Computed values

Crystal; Symmetry; System; Theory; Remark; Result; experimental value
Ba2Cu2O2S2Zn; I4/mmm, tetragonal; -; r²SCAN; -; electron band mass 0.22 m_e; -
Mg4Pt2Ag; R-3m; -0.8% biaxial strain in the (0001) plane; PET-OMat-S (machine-learned potential); -; "E(ε) − E(0) 1.137 meV per atom; avg. in-plane stress (+ = tension) -1.242 GPa"; -
Mo5Ni4; I4/mmm; -; r²SCAN; -; "lattice parameter along the a axis 8.196 Å; cell length c 3.567 Å; theoretical density 9.902 g/cm^3; average nearest-neighbor distance 2.581 Å; shortest bond length from Ni to its first coordination sphere 2.575 Å; d_max from Ni to its first coordination shell 2.771 Å"; -
C14H12N2S4; P-1, triclinic; at 2 GPa; r2SCAN+D3(BJ); -; calculated E_g 0.88 eV; -
Ag3BiSe4; I-42m, tetragonal; -; MVS; -; near-Fermi-level density of states (DOS, window half-width ≈ 0.2 eV) 0.443 states/eV per atom; -
C4SiTa2Ti; R3m, rhombohedral; -; MS-B86bl; doubtful: it includes the strain energy of another functional's geometry; ΔH_f -0.33 eV atom⁻¹; -
LuO6SbSr2; C2/m, monoclinic; -; r²SCAN; -; mean atomic volume 13.8 Å³ per atom; -
C9H8BrNO2; P-1, triclinic; at 4 GPa; rVV10; -; calculated E_g 1.32 eV; -
α-P2Zn3; -; ε_biax = -3% in the (001) plane, all other strains zero; GW (G0W0@r2SCAN); -; calculated E_g 0.90 eV; unstrained P2Zn3 (tetragonal, P42/nmc): band gap = 1.5 eV (direct)
Al2In3P3Sb2; Imm2, orthorhombic; uniaxial strain ∥ [100]: +0.5%; evGW0@r2SCAN; -; calculated minimum direct band gap 1.213 eV; -
MoS4Sr; I41/amd, tetragonal; biaxially strained by +4.5% in the (001) plane; M06-SX; -; calculated minimum direct band gap 2.348 eV; -
Cu7Rh2; Fmmm, orthorhombic; -; PBEsol; -; mean atomic volume 11.9 Å³ per atom; -
O6Sr2TiZr; Fm-3m, cubic; -; HSE06; -; electron band mass 0.59 m_e; -
Ca2CrO6Sb; C2/m, monoclinic; -; r²SCAN; -; ΔH_f -2.60 eV atom⁻¹; -
Ca2Hf2O8Zr; C2/m, monoclinic; -; MACE-MPA-0 (machine-learned potential); -; mean atomic volume 14.5 Å³ per atom; -
Fe2S2SeTe; Pm, monoclinic; -; HLE17; -; near-Fermi-level density of states (DOS, window half-width ≈ 0.2 eV) 0.205 states/eV per atom; -
MgSn2HgSe4; Imma; Imma order with 46% unlike pairs; r²SCAN; -; "near-Fermi-level density of states (DOS, window half-width ≈ 0.4 eV) 0.202 states/eV per atom; energy relative to the P2/m ordering 0.413 meV per atom"; -
AlAs6Ga3In2; C222, orthorhombic; biaxially strained by +3% in the (001) plane; HSE06; -; "lattice parameter along the a axis 5.982 Å; cell parameter along the b axis 17.95 Å; cell length c 5.663 Å; theoretical density 4.998 g/cm^3; average nearest-neighbor distance 2.519 Å; shortest bond length from Al to its first coordination sphere 2.489 Å"; -
GdYO4; Cm; -; PBEsol; -; "lattice parameter along the a axis 6.564 Å; cell parameter along the b axis 3.825 Å; cell length c 6.208 Å; theoretical density 6.664 g/cm^3; average nearest-neighbor distance 1.993 Å"; -
CeIn2Pd; Cmcm, orthorhombic; -; PBEsol; -; mean atomic volume 22.0 Å³ per atom; -
MoPtRh2; Pmm2, orthorhombic; uniaxial strain ∥ [010]: +0.75%; r²SCAN; -; "lattice parameter along the a axis 2.749 Å; cell parameter along the b axis 4.406 Å; cell length c 4.805 Å; theoretical density 14.17 g/cm^3; average nearest-neighbor distance 2.694 Å; shortest bond length from Mo to its first coordination sphere 2.682 Å"; -
B2Ir3; Imma, orthorhombic; -; MACE-MPA-0 (machine-learned potential); -; mean atomic volume 11.8 Å³ per atom; -
MnNi2In3; P4/mmm; at 6 GPa; PBEsol; -; magnetic moment per atom 0.00 Bohr magnetons per atom; -
Mg4S7SeZn4; P3m1, trigonal; biaxially strained by -1.5% in the (10-10) plane; HSE06; -; mean atomic volume 21.4 Å³ per atom; -
As5La6P; C2/m, monoclinic; -; PET-MAD-S 1.6 (machine-learned potential); without LO-TO splitting; highest-frequency Γ mode without LO–TO splitting 215 1/cm; -
B1 CdSe; -; uniaxial strain ∥ [001]: +1.5%; PBEsol; -; mean atomic volume 22.3 Å³ per atom; unstrained CdSe (P63mc): volume = 28.05 Å³/atom (diffraction)
IrPrSi; P4/nmm, tetragonal; -; HISS; -; calculated E_g 0.00 eV; -
Sn2SrTe3; P-3m1, trigonal; -; PET-OMat-S (machine-learned potential); -; "elastic tensor component C44 34.56 GPa; Poisson's ratio from the Hill-averaged bulk and shear moduli 0.249; longitudinal wave velocity of the polycrystalline aggregate 3.418 km s⁻¹; aggregate shear-wave velocity V_S 1.975 km s⁻¹; θ_D from elastic constants 199.8 K"; -
AlMnO8Sb2; Cmmm, orthorhombic; -; r²SCAN; -; maximum site-projected spin moment 3.739 μ_B; -
InSbSe3; Cmc21, orthorhombic; -; HSE06+D3; -; "lattice parameter along the a axis 3.929 Å; cell parameter along the b axis 19.97 Å; cell length c 6.844 Å; theoretical density 5.856 g/cm^3; average nearest-neighbor distance 2.708 Å"; InSbSe3 (α, orthorhombic): density = 6.07 g/cm³
AgFe2Se2; I4/mmm, tetragonal; -; HSE06; -; calculated E_g 0.00 eV; -
MnNi5Pd2; I4/mmm; on the lattice of MnNi5Cu2; BEEF-vdW; -; magnetic moment per atom 0.71 Bohr magnetons per atom; -